Benchmark for B2 NbRu

Lattice constant a: calculated: PBE 3.171 Å; LDA 3.114 Å; r2SCAN 3.159 Å; PBEsol 3.137 Å | measured: 3.184 Å (diffraction); 3.176 Å (β austenite, B2, high-temperature phase)
Volume: calculated: r²SCAN+rVV10 15.85 Å³/atom; MACE-MPA-0 (machine-learned potential) 16.14 Å³/atom; LDA 15.12 Å³/atom; CHGNet 0.3.0 (machine-learned potential) 16.22 Å³/atom; BEEF-vdW 16.08 Å³/atom; TPSS 15.9 Å³/atom; RPBE 16.15 Å³/atom; PBE 15.96 Å³/atom; SevenNet-0 (machine-learned potential) 16.18 Å³/atom; r2SCAN 15.79 Å³/atom; optB88-vdW 15.97 Å³/atom; PBEsol 15.44 Å³/atom; rev-vdW-DF2 15.71 Å³/atom; LDA+SOC 15.35 Å³/atom | measured: 16.14 Å³/atom (diffraction)